First-principles data

cubic Ho₄PtGa₁₂ (Im3̄m, no. 229) by HSE06 (remark: 4f levels left out) → calculated energy band gap 0.00 eV
rhombohedral HgCdSeS (R3m, no. 160) by HSE06 → calculated energy band gap 0.66 eV
Bi4Ta2O11 (P-1) by HSE06 → calculated energy band gap 4.07 eV
lithium niobite (LiNbO₂) by G0W0 with spin-orbit coupling → calculated energy band gap 2.38 eV
hexagonal Zr₆CoAl₂ (P6̄2m, no. 189) by PBEsol → calculated energy band gap 0.00 eV
tetragonal CaBeAsF (P4/nmm, no. 129) by HSE06 → calculated energy band gap 1.81 eV
monoclinic Cr₂Rh₅ (C2/c, no. 15) by r²SCAN → calculated energy band gap 0.00 eV
hexagonal BaNi₂Cu₃ (P6/mmm, no. 191) by r²SCAN → calculated energy band gap 0.00 eV
orthorhombic BaAl₄S₇ (Pmn2₁, no. 31) by HSE06 → calculated energy band gap 4.15 eV
tetragonal Y₄BiTe₃ (I4/mmm, no. 139) by r²SCAN+rVV10 → calculated energy band gap 0.00 eV
rhombohedral Ag₃SbTe₃ (R3̄, no. 148) by HSE06 → calculated energy band gap 0.92 eV
cubic RuPS (P2₁3, no. 198) by HSE06 → calculated energy band gap 0.00 eV
trigonal AlSiSe₃ (P3̄1m, no. 162) by HSE06 → calculated energy band gap 2.52 eV
orthorhombic barium digermanate (Cmce, no. 64) by HSE06 → calculated energy band gap 3.98 eV
Ruddlesden-Popper strontium orthotitanate by an optimally tuned hybrid with spin-orbit coupling → calculated energy band gap 4.04 eV [expt.: band gap 3.33 eV (Ruddlesden-Popper n=1 layered perovskite, tetragonal, powder, UV-Vis diffuse reflectance)]
tetragonal Pb₃SnTe₄ (P4/mmm, no. 123) by HSE06 (remark: without spin-orbit coupling) → calculated energy band gap 0.65 eV
Ca2PbSiN4 (I-42m) by HSE06 → calculated energy band gap 0.76 eV
tetragonal Ga₂GeSe (I4̄2d, no. 122) by HSE06 → calculated energy band gap 1.05 eV
Sb2TeS2 (C2/m) by HSE06 → calculated energy band gap 1.47 eV
tetragonal Sr₄As₂O (I4/mmm, no. 139) by HSE06 → calculated energy band gap 1.84 eV
tetragonal CuGaSnSe₄ (I4̄, no. 82) by r²SCAN+rVV10 → calculated energy band gap 0.78 eV [expt.: CuGaSnSe4 (tetragonal): band gap 1.42 eV]
rhombohedral BiAlO₃ (R3c, no. 161) by HSE06 → calculated energy band gap 4.14 eV
cristobalite-type boron phosphate by HSE06 → calculated energy band gap 9.52 eV
cubic Ca₃SbP (Pm3̄m, no. 221) by HSE06 → calculated energy band gap 1.23 eV
tetragonal AgCuIn₂S₄ (I4̄2m, no. 121) by HSE06 → calculated energy band gap 1.15 eV
rhombohedral FeAlO₃ (R3c, no. 161) by HSE06 → calculated energy band gap 3.85 eV
tetragonal SrTe₃O₈ (P4₂/m, no. 84) by HSE06 → calculated energy band gap 3.72 eV
Na4B2O5 (C2/c) by HSE06 → calculated energy band gap 5.67 eV
monoclinic GaNb₃O₉ (C2/c, no. 15) by HSE06 → calculated energy band gap 4.93 eV
tetragonal SrBe₂N₂ (I4/mcm, no. 140) by HSE06 → calculated energy band gap 3.06 eV
orthorhombic Na₂BO₂(OH) (Pnma, no. 62) by HSE06 → calculated energy band gap 5.73 eV
monoclinic Na₆Ti₂O₇ (P2/c, no. 13) by HSE06 → calculated energy band gap 5.01 eV